## ordered Mg₃In₀.₇₅Ga₀.₂₅ (space group #123), zinc substitutional on magnesium (ZnMg) (site 4 of 5), sublattice concentration 1/48
DFT-HSE06 results
substitution energy: 0.2 eV

## MgMoO₄ (space group #15), nanosheet, 1 monolayer
HISS results
calculated smallest direct gap: 5.648 eV
measured: bulk MgMoO4 (C2/m): band gap = 4.97 eV (single crystal, optical absorption edge)

## Cr₂CoB₂ (space group #127), (101) surface, slab thickness = 5.2 Å
DFT-HSE06 results
remark: doubtful
work function: 4.0 eV

## Nb₅W₄ (space group #139), zirconium substitutional on niobium (ZrNb) (8-fold site), sublattice concentration 1/15
MS0 results
density of states within about 0.4 eV of the Fermi level: 0.834 states/eV per atom

## ordered CaGa₁.₅Al₀.₅ (space group #8)
DFT-r2SCAN results
volume: 21 Å³/atom

## Zr₄NiS₈ (space group #12)
DFT-PBEsol results
remark: without LO-TO splitting
top optical phonon: 346 cm-1

## HfN (space group #194), (101̄0) surface, slab thickness = 10.8 Å
DFT-PBEsol results
density of states within about 0.2 eV of the Fermi level: 0.376 states/eV per atom

## B2 IrAl (space group #221), scandium substitutional on iridium (ScIr), dopant: Sc, 6.25%
TM results
density of states within about 0.4 eV of the Fermi level: 0.410 states/eV per atom

## Ca3Sn2O7 (space group Cmc21), S substituting for O (next to 2 Ca and 2 Sn), 1 in 14
DFT-r2SCAN results
substitution energy: 3.4 eV

## Ta₂RhAl₃ (space group #194), vanadium substitutional on tantalum, sublattice concentration 1/12
DFT-HSE06 results
density of states within about 0.4 eV of the Fermi level: 0.469 states/eV per atom

## W5Mo4 (space group C2/m), (100) surface, 9.4 Å film
DFT-PBEsol results
density of states within about 0.2 eV of the Fermi level: 1.051 states/eV per atom

## Pd₉Cu₂Bi (space group #123), nickel substitutional on palladium (NiPd) (site 2 of 4), sublattice concentration 1/18
SevenNet-0 (machine-learned potential) results
substitution energy: 0.1 eV

## MgSn₃O₄ (space group #107)
rev-vdW-DF2 results
volume: 18 Å³/atom

## Ni6CuAgAl4 (space group I4/mmm)
DFT-r2SCAN results
density: 7.324 g/cm³
mean distance to the nearest neighbour: 2.457 Å
lattice constant a: 4.001 Å
lattice constant c: 17.89 Å
mean distance from Cu to its 14 nearest neighbours: 2.714 Å
mean distance from Ag to its 14 nearest neighbours: 2.716 Å

## PdPt₃P₂Te₆ (space group #12)
DFT-HSE06 results
density of states within about 0.4 eV of the Fermi level: 0.264 states/eV per atom

## BaCaCuBiO5 (space group P4mm)
optB88-vdW results
largest spin moment on one atom: 0.000 μB

## chalcopyrite MgSiP2 (space group I-42d)
DFT-HSE06 results
calculated band gap: 2.0 eV
measured: band gap = 2.34 eV (chalcopyrite, UV-vis-NIR transmittance)

## WMo2Se2Te4 (space group P-6m2), neutral Mo-on-W antisite, 36-atom cell
DFT-PBEsol results
calculated widest gap near the Fermi level: 0.297 eV
calculated gap between filled and empty levels: 0.297 eV

## LaYAgAl (space group #99), indium substitutional on aluminum (InAl), sublattice concentration 1/8
HSE03 results
density of states within about 0.4 eV of the Fermi level: 0.610 states/eV per atom

## SrGeV2O8 (space group C2/m)
DFT-r2SCAN results
hole mass (harmonic mean over directions): 1.891 m_e

## Ti₂ZnO (space group #63), (001) surface, slab thickness = 10.3 Å
DFT-r2SCAN results
density of states within about 0.2 eV of the Fermi level: 0.637 states/eV per atom

## Hf3IrAu2Al3 (space group P-62m), (10-10) surface, 17.3 Å film
r²SCAN+SOC results
calculated band gap: 0.0 eV

## RbK3Na2Li2Te4 (space group Fmm2)
DFT-PBEsol results
energy of formation: -1.0 eV/atom

## MnAu₅Cu (space group #123), neutral copper vacancy (VCu), 28 atoms per supercell
DFT-r2SCAN results
density of states within about 0.4 eV of the Fermi level: 0.256 states/eV per atom
spin polarisation near the Fermi level: -6.32 %
net spin moment of the cell: 19.17 μB
largest spin moment on one atom: 4.504 μB

## Cd2Si2P3As (space group C2)
DFT-r2SCAN results
energy of formation: -0.3 eV/atom

## InGaAl3P5 (space group R3m), (11-20) surface, 5.9 Å film
DFT-r2SCAN results
surface energy: 1.0 J/m2

## Sn₅Se₇ (space group #12), bismuth substitutional on tin (BiSn) (site 3 of 3), dopant: Bi, 10%
DFT (LDA) results
density of states within about 0.4 eV of the Fermi level: 0.330 states/eV per atom

## Ba₂FeTaO₆ (space group #225), manganese substitutional on iron (MnFe), sublattice concentration 1/4
DFT-HSE06 results
remark: not the ground state; doubtful
calculated widest gap near the Fermi level: 1.001 eV

## BaCo₂Ga₅ (space group #71), (010) surface, slab thickness = 10.3 Å
DFT-HSE06 results
remark: doubtful: it includes the strain energy of another functional's geometry
surface energy: 1.1 J/m2

## Mg4Pt2Ag (space group R-3m), (10-11) surface, 11.5 Å film
HSEsol results
remark: doubtful
density of states within about 0.2 eV of the Fermi level: 0.308 states/eV per atom

## Ta₄Pt₅Zn (space group #123), (101) surface, slab thickness = 5.6 Å
DFT-HSE06 results
calculated band gap: 0.0 eV

## alpha-SnS (space group Pnma), Re substituting for Sn, 1 in 16
PBEsol+SOC results
remark: doubtful: the moment doesn't fit the electron count, so bands are partly filled on this k-mesh
net spin moment of the cell: 0.845 μB
largest spin moment on one atom: 0.577 μB
largest orbital moment on one atom, in size: 0.282 μB